According to TPSS, tetragonal Pb2SnZn2Se5 (#107) (remark: doubtful: it includes the strain energy of another functional's geometry) has an enthalpy of formation of -0.42 eV atom⁻¹.
According to DFT-r2SCAN, tetragonal Zr5FeZn4 (#123) has an enthalpy of formation of -0.27 eV atom⁻¹.
According to DFT-PBEsol, orthorhombic MoCu2Co (#63) has a reflectance (589 nm) of 60.55 %, a refractive index n (λ = 589 nm) of 3.901, an extinction coefficient at 589 nm of 3.941, a refractive index n (λ = 193 nm) of 1.192 and an extinction coefficient at 193 nm of 1.991.
According to PET-OMat-S (machine-learned potential), monoclinic HfMo3C2N2 (#12) has an average volume per atom of 10.9 Å^3/atom.
According to MS2, Ba3GeO5 (P-43m) has an electron effective mass m* of 0.42 m0.
According to mBEEF, monoclinic Sr2CuWO6 (#12) has a maximum local spin moment of 0.714 μB. Experimentally, Sr2CuWO6 (I4/m) has an ordered moment of 0.57 μB (for Cu, at 3 K, by neutron diffraction, on a powder).
According to MN12-SX, hexagonal Hf5AlC2 (#187) has a theoretical energy band gap of 0.00 eV.
According to SevenNet-l3i5 (machine-learned potential), rhombohedral MgY2HfO6 (#148) has an enthalpy of formation of -3.30 eV atom⁻¹.
At the PET-MAD-S 1.6 (machine-learned potential) level, tetragonal BaRh2P2 (#139) shows an average volume per atom of 20.0 Å^3/atom.
According to r2SCAN+D3(BJ), triclinic C15H10O2 (#2) has a hole effective mass (harmonic mean over directions) of 2.278 m0.
According to DFT-HSE06, trigonal Sc3Y4BN8 (#156) has a theoretical E_g^dir of 1.216 eV.
At the DFT-r2SCAN level, tetragonal BaLa5S8 (#82) shows an average volume per atom of 24.8 Å^3/atom.